DFT results

Formula	Space group	Case	Theory	Remark	Result	experiment
perovskite LiEuH3	-	-	GGA-PBEsol	-	lattice constant a 3.653 Å	a = 3.796 Å (inverse perovskite, X-ray diffraction)
RuAl5	I4/mcm	-	r²SCAN	-	lattice constant a 6.392 Å; lattice constant c 9.706 Å	-
zirconium tungstate (ZrW2O8)	Pmn21	-	HSE	-	lattice constant a 5.924 Å; lattice constant b 7.308 Å; lattice constant c 9.188 Å	-
D022 tantalum trialuminide	I4/mmm	Mn_Ta defect, 1/9 substitution	r²SCAN	-	lattice constant a 3.835 Å; lattice constant c 8.460 Å; mean distance from the doped site to its 12 nearest neighbours 2.779 Å; change in volume per atom -0.581 %	-
laitakarite (Bi4Se3)	R-3m	Ag substituting for Bi (6-fold site), 25% Ag	r2SCAN+D3(BJ)	-	lattice constant a 4.044 Å; lattice constant c 39.76 Å; mean distance from the doped site to its 6 nearest neighbours 2.777 Å; change in volume per atom -12.34 %	-
CaY2ZrAs4	P2/m	Ba_Ca defect, 1/4 substitution	r²SCAN	-	lattice constant a 7.042 Å; lattice constant b 4.084 Å; lattice constant c 7.147 Å; mean distance from the doped site to its 6 nearest neighbours 3.030 Å; change in volume per atom 2.405 %	-
Hf3ZrC2N2	R3m	B_C defect (next to 3 Hf and 3 Zr), 1/8 substitution	r²SCAN	-	lattice constant a 3.261 Å; lattice constant c 31.99 Å; mean distance from the doped site to its 6 nearest neighbours 2.314 Å; change in volume per atom 0.722 %	-
NaIrPb2O6	R3	In_Pb defect (site 1 of 2), 1/6 substitution	r²SCAN	-	lattice constant a 5.596 Å; lattice constant c 14.86 Å; mean distance from the doped site to its 6 nearest neighbours 2.225 Å; change in volume per atom -1.186 %	-
SrRu2SiP	I4mm	Co substituting for Ru, 1 in 10	GGA-PBEsol	-	lattice constant a 4.092 Å; lattice constant c 10.23 Å; mean distance from the doped site to its 4 nearest neighbours 2.289 Å; change in volume per atom -0.886 %	-
2H-TaS2	P63/mmc	I substituting for S, 1 in 16	r2SCAN+D3(BJ)	-	lattice constant a 3.342 Å; lattice constant c 12.40 Å; mean distance from the doped site to its 3 nearest neighbours 2.849 Å; change in volume per atom 3.889 %	-
Fe6SiGe2	P-62m	-	GGA-PBEsol	-	lattice constant a 6.445 Å; lattice constant c 2.930 Å; density 8.008 g/cm³; mean distance to the nearest neighbour 2.357 Å; shortest distance between two atoms 2.273 Å	-
Zr4S7Se	-	two-dimensional crystal	r²SCAN	-	lattice constant a 7.413 Å; height between the outermost atoms 3.057 Å	-
chalcopyrite zinc tin arsenide	-	Hf_Zn defect, 1/8 substitution	r²SCAN	-	lattice constant a 5.921 Å; lattice constant c 11.84 Å; mean distance from the doped site to its 4 nearest neighbours 2.573 Å; change in volume per atom 2.551 %	-
AgAlSiO4	I-4	Ge_Al defect, 1/5 substitution	r²SCAN	-	lattice constant a 5.039 Å; lattice constant c 7.622 Å; mean distance from the doped site to its 4 nearest neighbours 1.765 Å; change in volume per atom 1.960 %	-
FePb2C6N6	P-3	-	r2SCAN+rVV10	-	lattice constant a 7.120 Å; lattice constant c 5.270 Å; density 4.495 g/cm³; mean distance to the nearest neighbour 1.386 Å; mean spacing of the layers 5.270 Å	a = 7.135, c = 5.453 Å (Rietveld refinement of X-ray and neutron powder diffraction)
TaCo3	I4/mmm	Ir_Co defect (site 3 of 3), 1/24 substitution	r²SCAN	-	lattice constant a 3.627 Å; lattice constant c 14.44 Å; mean distance from the doped site to its 12 nearest neighbours 2.599 Å; change in volume per atom 1.305 %	-
Si2GeSn	P1	Sb_Sn defect (next to 4 Si), 1/8 substitution	GGA-PBEsol	-	lattice constant a 4.090 Å; lattice constant b 6.651 Å; lattice constant c 7.612 Å; mean distance from the doped site to its 4 nearest neighbours 2.568 Å; change in volume per atom -0.097 %	-
ZnAu2F8	P21/c	Ga substituting for Zn, 1 in 4	r²SCAN	-	lattice constant a 5.511 Å; lattice constant b 5.493 Å; lattice constant c 10.74 Å; mean distance from the doped site to its 6 nearest neighbours 1.903 Å; change in volume per atom -0.265 %	-
quaternary Heusler CrFeCoGa	-	Mo_Cr defect, 1/8 substitution	r²SCAN	doubtful	lattice constant a 5.796 Å; mean distance from the doped site to its 8 nearest neighbours 2.517 Å; change in volume per atom 1.208 %	-
InGaAl2Sb4	Amm2	-	r²SCAN	-	lattice constant a 4.427 Å; lattice constant b 8.868 Å; lattice constant c 24.96 Å	-
In4P2AsSb	Amm2	Si substituting for As (site 2 of 2), 1 in 4	r²SCAN	-	lattice constant a 4.307 Å; lattice constant b 8.578 Å; lattice constant c 24.71 Å; mean distance from the doped site to its 4 nearest neighbours 2.584 Å; change in volume per atom -0.271 %	-
Mg15Bi	P-6m2	Li_Mg defect (site 2 of 5), 1/30 substitution	r²SCAN	-	lattice constant a 6.381 Å; lattice constant c 10.32 Å; mean distance from the doped site to its 12 nearest neighbours 3.166 Å; change in volume per atom -0.433 %	-
Rh2AgGa2	P4/mbm	-	r²SCAN	-	lattice constant a 7.125 Å; lattice constant c 2.909 Å; density 10.19 g/cm³; mean distance to the nearest neighbour 2.567 Å; shortest distance between two atoms 2.524 Å	-
CsReCl6	-	(11-20) film, about 14 Å thick (on the ordered crystal's own axes)	GGA-PBEsol	-	lattice constant a 6.134 Å; lattice constant b 7.949 Å; mean distance to the nearest neighbour 2.460 Å; height between the outermost atoms 13.07 Å	-
K2HSBr	P21/m	Rb substituting for K (7-fold site), 1 in 12	GGA-PBEsol	-	lattice constant a 6.559 Å; lattice constant b 4.815 Å; lattice constant c 8.875 Å; mean distance from the doped site to its 7 nearest neighbours 3.293 Å; change in volume per atom 1.158 %	-
Hf2Zr2S5Se3	P3m1	-	r2SCAN+D3(BJ)	-	lattice constant a 3.694 Å; lattice constant c 23.95 Å	-
tetragonal molybdenum monoboride	-	-	r²SCAN	-	lattice constant a 3.115 Å; lattice constant c 16.97 Å; density 8.613 g/cm³; mean distance to the nearest neighbour 2.090 Å; shortest distance between two atoms 1.868 Å	a = 3.11, c = 16.95 Å (tetragonal), density 8.77 g/cm³ (α, tetragonal, theoretical density)
MgLa2ZrO6	P21/c	Sr substituting for La, 1 in 8	r²SCAN	-	lattice constant a 5.678 Å; lattice constant b 5.782 Å; lattice constant c 9.854 Å; mean distance from the doped site to its 8 nearest neighbours 2.692 Å; change in volume per atom 0.062 %	-
Co2Ni6SiGe3	Pm	-	r²SCAN	-	lattice constant a 5.026 Å; lattice constant b 3.738 Å; lattice constant c 7.171 Å	-
L12 TiAl3	Pm-3m	Pb substituting for Ti, 6.25% Pb	r²SCAN	-	lattice constant a 3.980 Å; mean distance from the doped site to its 12 nearest neighbours 2.902 Å; change in volume per atom 1.881 %	-
CsCl-type ruthenium monosilicide	-	Na_Si defect, 1/16 substitution	r²SCAN	-	lattice constant a 2.919 Å; mean distance from the doped site to its 8 nearest neighbours 2.630 Å; change in volume per atom 0.532 %	-
HfVO4	P21/c	-	r²SCAN	-	lattice constant a 4.880 Å; lattice constant b 5.221 Å; lattice constant c 10.05 Å; density 7.637 g/cm³; mean distance to the nearest neighbour 1.921 Å; β of the conventional cell 94.49 °	-